compound & symmetry & system & functional & remark & result & expt. \\
\hline
LiAg & P3m1 & +3% uniaxial strain along [11-20] & WC & - & V/N 17 Å3/atom & unstrained LiAg (Pm-3m): volume 15.90 Å³/atom (diffraction) \\
Cu3Au-type InLa3 & - & - & PBE+rVV10L & - & V/N 32 Å3/atom & volume 32.88 Å³/atom (diffraction) \\
monoclinic HfS2Se2Sn & P2/m, monoclinic & biaxially strained by +3% in the (100) plane & PET-OMat-S+D3(BJ) (machine-learned potential) & without LO-TO splitting & highest-frequency Γ mode without LO–TO splitting 284 cm^-1 & - \\
tetragonal HfO6Pb2Sn & P4/mmm, tetragonal & at a pressure of 20 GPa & revTPSS & doubtful & me* 0.25 m_0 & - \\
Y2Sc3BN6 & P3m1 & - & DFT (PBEsol) & - & electronic density of states near the Fermi level (within about 0.4 eV) 0.039 states/eV per atom & - \\
trigonal Cl3HgNa2 & P-3m1, trigonal & - & PET-OMAD-S (machine-learned potential) & - & GH 9.71 GPa; E_Hill 26.21 GPa; single-crystal elastic constant C11 42.67 GPa; single-crystal elastic constant C12 18.78 GPa; single-crystal elastic constant C13 24.68 GPa; single-crystal elastic constant C33 40.36 GPa & - \\
Cr2F3Cl3 & - & sheet, +2.4% uniaxial strain in its plane, at right angles to a shortest lattice vector, other dimensions held & DFT (PBEsol) & - & highest spin moment of any atom 2.721 μ_B; energy relative to the unstrained structure 2.536 meV atom⁻¹; 2D uniaxial stress σ (positive in tension) 1.263 N/m & - \\
lanthanum dititanate pyrochlore & - & [110] axis strained uniaxially by -3% & DFT (PBE) & - & mass per unit volume 5.674 g/cm^3; mean NN distance 2.058 Å; shortest Ti–X distance (X in the first shell) 1.954 Å; longest Ti bond length in the first coordination shell 2.018 Å; average Poisson strain 0.866 % & unstrained La2Ti2O7 (monoclinic layered perovskite, P21): density 5.78 g/cm³ (theoretical density from unit cell) \\
B3 beryllium selenide & - & - & PBE+D3(BJ) & - & average high-frequency dielectric constant 6.059; static refractive index n(0) averaged over directions 2.461; birefringence Δn (ne − no) 0.000 & electronic permittivity 6.1 \\
tetragonal Al2MgS2Se2 & I4_1md, tetragonal & biaxially strained by +2.4% in the (001) plane & PET-OMAD-S (machine-learned potential) & - & V/N 21 Å3/atom & - \\
tetragonal I2K4O & I4/mmm, tetragonal & biaxially strained by +2% in the (100) plane & DFT (PBE) & - & c-axis lattice parameter 18.09 Å; mass per unit volume 2.694 g/cm^3; mean NN distance 2.963 Å; shortest I–X distance (X in the first shell) 3.753 Å; longest I bond length in the first coordination shell 3.812 Å; strain component in the direction normal to (100) -0.856 % & - \\
2H-AlAuO2 & - & - & DFT (PBE) & - & V/N 12 Å3/atom & - \\
tetragonal MgTe3 & P-42_1m, tetragonal & - & DFT (PBE) & - & single-crystal elastic constant C13 3.26 GPa; single-crystal elastic constant C33 9.88 GPa; single-crystal elastic constant C44 0.98 GPa; polycrystalline Poisson's ratio ν (Hill average) 0.273 & - \\
rhombohedral Na2NbO6Ta & R3, rhombohedral & - & SevenNet-0+D3(BJ) (machine-learned potential) & - & single-crystal elastic constant C44 46.07 GPa & - \\
alpha-mercury sulfide & - & (0001)-plane biaxial strain: -3%, cell clamped out of plane & DFT (LDA) & - & me* 0.67 m_0 & unstrained HgS (β, F-43m): electron mass 0.028 m_e \\
trigonal C6Si5Sn & P3m1, trigonal & biaxially strained by -2.4% in the (0001) plane & DFT (PBE) & - & computed minimum direct band gap 2.021 eV & - \\
Ag4CuNiSn2 & Pmm2 & - & DFT (r2SCAN) & - & electronic density of states near the Fermi level (within about 0.2 eV) 0.327 states/eV per atom & - \\
beta-nickel monoaluminide & - & (001)-plane biaxial strain: +1.5%, cell clamped out of plane & DFT (PBEsol) & - & lowest q = 0 optical phonon frequency ν_opt (minus sign if imaginary) 282.2 cm^-1 & - \\
cubic Cr4MgO8 & F-43m, cubic & - & revPBE & - & highest spin moment of any atom 2.094 μ_B & - \\
monoclinic Be3O3SeZn & Pm, monoclinic & - & AM05 & doubtful & bulk modulus 109 GPa & - \\
In2GaAsSb2 & P3m1 & - & DFT (PBEsol) & doubtful & single-crystal elastic constant C44 21.87 GPa; polycrystalline Poisson's ratio ν (Hill average) 0.303; calculated Vickers hardness (empirical relation) 3.357 GPa; polycrystalline longitudinal elastic wave velocity vl 3.744 km/s; aggregate shear-wave velocity VS 1.991 km/s; Debye characteristic temperature from elastic data 212.0 K & - \\
rhombohedral CoFeO6Sb2 & R3, rhombohedral & - & DFT (PBE) & doubtful & me* 3.19 m_0 & - \\
monoclinic CMnOSi & Cm, monoclinic & - & DFT (PBE) & - & total magnetic moment per atom 0.0 μB/atom & - \\
cubic KOs2S6 & Fd-3m, cubic & at a pressure of 2 GPa & DFT (PBE) & - & V/N 23 Å3/atom & - \\